Calculated properties

r²SCAN run on Mg1 O6 V2 (space group C2/m) finished: Mg a-axis RMS displacement at 298 K = 0.096 Å, √⟨u_b²⟩ of Mg at 298 K = 0.098 Å, square root of the c-axis mean-square displacement (MSD) of Mg at 298 K = 0.091 Å, V a-axis RMS displacement at 298 K = 0.087 Å, √⟨u_b²⟩ of V at 298 K = 0.067 Å, square root of the c-axis mean-square displacement (MSD) of V at 298 K = 0.069 Å
r²SCAN run on As2 Pt1 Si3 (space group P1), T = 300 K finished: κ_lat = 24 W/m·K, κL (isotopically pure) = 24 W/m·K, lattice thermal conductivity at a crystallite size of 100 nm = 8.3 W/m·K, phonon thermal diffusivity = 13 mm²/s, isochoric heat capacity Cv = 1.93 MJ/(m³ K), heat-capacity-weighted anharmonic phonon linewidth as a percentage of frequency = 0.31
r2SCAN+U+rVV10 run on Co1 Mn5 O12 (space group C2/m), T = 600 K finished: κ-weighted median phonon group velocity for transport along the most conductive direction = 4.4 km s⁻¹, median relaxation time of heat-carrying phonons along the highest-κ direction = 5.2 ps
r²SCAN run on Li1 O8 Ta3 (space group C2/c) finished: vibrational Helmholtz energy A_vib at 50 K = 70 meV atom⁻¹, vibrational Helmholtz energy A_vib at 100 K = 68 meV atom⁻¹, vibrational Helmholtz energy A_vib at 200 K = 60 meV atom⁻¹, vibrational Helmholtz energy A_vib at 298 K = 44 meV atom⁻¹, vibrational Helmholtz energy A_vib at 600 K = -40 meV atom⁻¹, vibrational Helmholtz energy A_vib at 1000 K = -206 meV atom⁻¹
r²SCAN run on MgHfIrAl (space group F-43m), at 300 K finished: κ_lat = 8.8 W/m·K, κL (isotopically pure) = 8.9 W/m·K, lattice thermal conductivity at a crystallite size of 100 nm = 5.9 W/m·K, phonon thermal diffusivity = 3.8 mm²/s, isochoric heat capacity Cv = 2.31 MJ/(m³ K), heat-capacity-weighted anharmonic phonon linewidth as a percentage of frequency = 0.95
r2SCAN with spin–orbit coupling run on InAlSeS2 (space group Cmc21), electrons finished: Seebeck coefficient at 300 K and a carrier concentration of 1e+18 cm⁻³ = -342 uV/K, Seebeck coefficient at 300 K and a carrier concentration of 1e+19 cm⁻³ = -160 uV/K, Seebeck coefficient at 300 K and a carrier concentration of 1e+20 cm⁻³ = -67 uV/K, Seebeck coefficient at 300 K and a carrier concentration of 1e+21 cm⁻³ = -43 uV/K
r2SCAN+rVV10 run on Ge2 S1 Te2 (space group Cmc2_1) (remark: has imaginary modes) finished: largest imaginary phonon frequency = -40 cm^-1, upper limit of the phonon spectrum = 304 cm^-1
r2SCAN with spin–orbit coupling run on Mo1 O8 V2 (space group C2/m) (remark: The undoped crystal's own electrons and holes change the coefficient by 10 μV/K or more up to 10²⁰ per cm³ at 300 K, up to 10²¹ at 600 K and up to 10²¹ at 900 K, and the second set's often at heavier doping and lower temperature too. Those values, of which some even have their sign reversed, hang on the gap, and on giving electrons and holes the same relaxation time. r2SCAN usually makes a gap too narrow. HSE06 gives these bands a gap of 0.82 eV) finished: intrinsic conductivity per unit relaxation time (σ/τ) at T = 300 K = 0.91 ×10¹⁸ per Ω m s, intrinsic conductivity per unit relaxation time (σ/τ) at T = 600 K = 4.8 ×10¹⁸ per Ω m s, intrinsic conductivity per unit relaxation time (σ/τ) at T = 900 K = 9.4 ×10¹⁸ per Ω m s
r2SCAN+rVV10 run on PtGeO4 (space group C2/m), at 300 K finished: κ_lat = 60 W/m·K, κL (isotopically pure) = 61 W/m·K, lattice thermal conductivity at a crystallite size of 100 nm = 25 W/m·K, phonon thermal diffusivity = 23 mm²/s, isochoric heat capacity Cv = 2.57 MJ/(m³ K), heat-capacity-weighted anharmonic phonon linewidth as a percentage of frequency = 0.76
HSE run on C2 Gd1 K1 O6 (space group C2/c) finished: ε_inf = 2.63, refr. index = 1.62, birefringence = 0.124, normal-incidence reflectivity from ε∞ = 0.056, electronic polarizability αe = 11.2 Å³ per formula unit
r²SCAN run on As1 Cu1 S1 Si1 (space group R3m) finished: mean ε∞ = 10.30
r2SCAN+rVV10 run on K2 Se3 Sn1 (space group P-1), T = 300 K finished: κ_lat = 0.63 W/m·K, κL (isotopically pure) = 0.63 W/m·K, lattice thermal conductivity at a crystallite size of 100 nm = 0.54 W/m·K, phonon thermal diffusivity = 0.51 mm²/s, isochoric heat capacity Cv = 1.23 MJ/(m³ K), heat-capacity-weighted anharmonic phonon linewidth as a percentage of frequency = 5.0
r²SCAN run on NaTa3N5 (space group Cmcm) finished: density of states at the Fermi level with spin-orbit coupling = 0.26 per eV per atom, cohesive energy with SOC = 6.45 eV atom⁻¹
r2SCAN+rVV10 run on Al1 Rb6 Sb3 (space group P2_1/m) finished: mean Rb on-site force constant = 24 N/m, mean Al on-site force constant = 108 N/m, mean Sb on-site force constant = 64 N/m
r²SCAN run on Ba1 O5 Ti2 (space group C2/m) finished: mean ε∞ = 5.08
r2SCAN with spin–orbit coupling run on In3 Sc2 Se6 Y1 (space group C2/m) (remark: The undoped crystal's own electrons and holes change the coefficient by 10 μV/K or more up to 10¹⁸ per cm³ at 600 K and up to 10¹⁹ at 900 K, and the second set's often at heavier doping and lower temperature too. Those values hang on the gap, and on giving electrons and holes the same relaxation time. r2SCAN usually makes a gap too narrow) finished: intrinsic Seebeck coefficient along the direction of highest electrical conductivity at 300 K = 764 uV/K, intrinsic Seebeck coefficient along the direction of highest electrical conductivity at 600 K = 402 uV/K, intrinsic Seebeck coefficient along the direction of highest electrical conductivity at 900 K = 283 uV/K, intrinsic Seebeck coefficient along the second most conductive axis at 300 K = 102 uV/K, intrinsic Seebeck coefficient along the second most conductive axis at 600 K = 49 uV/K, intrinsic Seebeck coefficient along the second most conductive axis at 900 K = 44 uV/K
r2SCAN+U run on Ca2 Mo3 O8 (space group P6_3mc) finished: average vibrational frequency of the calcium atoms = 229 cm^-1, average vibrational frequency of the molybdenum atoms = 228 cm^-1, average vibrational frequency of the oxygen atoms = 436 cm^-1
r2SCAN+rVV10 run on Li2SnSe3 (space group Cc) finished: V/N = 25.2 Å³ per atom [measured: volume 25.08 Å³/atom (173 K, diffraction)]
r2SCAN+U run on inverse spinel NiGa2O4 (space group Imma), T = 300 K finished: 50% quantile of the κL-weighted phonon frequency distribution for a 100 nm grain size = 115 cm^-1, 90% quantile of the κL-weighted phonon frequency distribution for a 100 nm grain size = 270 cm^-1
r²SCAN run on Bi2 I1 O4 Tm1 (space group P4/mmm), T = 300 K finished: κ_lat = 5.2 W/m·K, κL (isotopically pure) = 5.2 W/m·K, lattice thermal conductivity at a crystallite size of 100 nm = 4.0 W/m·K, phonon thermal diffusivity = 2.7 mm²/s, isochoric heat capacity Cv = 1.96 MJ/(m³ K), heat-capacity-weighted anharmonic phonon linewidth as a percentage of frequency = 3.2
r²SCAN run on In2Si2O7 (space group C2/m), at 300 K finished: median mean free path of heat-carrying phonons = 57 nm, median phonon group velocity (heat-carrying modes) = 3.4 km s⁻¹, median phonon lifetime (heat-carrying modes) = 14 ps
r2SCAN with spin–orbit coupling run on Bi1 O4 Sc1 (space group Cmmm) (remark: The undoped crystal's own electrons and holes change the coefficient by 10 μV/K or more up to 10¹⁹ per cm³ at 900 K, and the second set's often at heavier doping and lower temperature too. Those values, of which some even have their sign reversed, hang on the gap, and on giving electrons and holes the same relaxation time. r2SCAN usually makes a gap too narrow. HSE06 gives these bands a gap of 1.80 eV) finished: conductivity-to-relaxation-time ratio (undoped, a direction, 600 K) = 0.0030 ×10¹⁸ per Ω m s, conductivity-to-relaxation-time ratio (undoped, a direction, 900 K) = 0.071 ×10¹⁸ per Ω m s, intrinsic σ/τ along b at 600 K = 0.0020 ×10¹⁸ per Ω m s, intrinsic σ/τ along b at 900 K = 0.045 ×10¹⁸ per Ω m s, σcc/τ at zero doping and T = 600 K = 0.0021 ×10¹⁸ per Ω m s, σcc/τ at zero doping and T = 900 K = 0.050 ×10¹⁸ per Ω m s
r2SCAN with spin–orbit coupling run on beta-BaCu4S3, electron transport (remark: The undoped crystal's own electrons and holes change the coefficient by 10 μV/K or more up to 10¹⁸ per cm³ at 300 K, up to 10¹⁹ at 600 K and up to 10¹⁹ at 900 K, and the second set's often at heavier doping and lower temperature too. Those values hang on the gap, and on giving electrons and holes the same relaxation time. r2SCAN usually makes a gap too narrow. HSE06 gives these bands a gap of 0.88 eV) finished: Seebeck coefficient at 600 K and a carrier concentration of 1e+18 cm⁻³ = -61 uV/K, Seebeck coefficient at 600 K and a carrier concentration of 1e+19 cm⁻³ = -186 uV/K, Seebeck coefficient at 600 K and a carrier concentration of 1e+20 cm⁻³ = -99 uV/K
r2SCAN+rVV10 and r2SCAN run on Ge1 Sb1 Te1 (space group Pnna) finished: strongest IR peak position = 204 cm^-1, integrated intensity of the strongest infrared absorption band = 40.7 km/mol, total IR intensity = 159 km/mol, highest polar LO phonon frequency = 263 cm^-1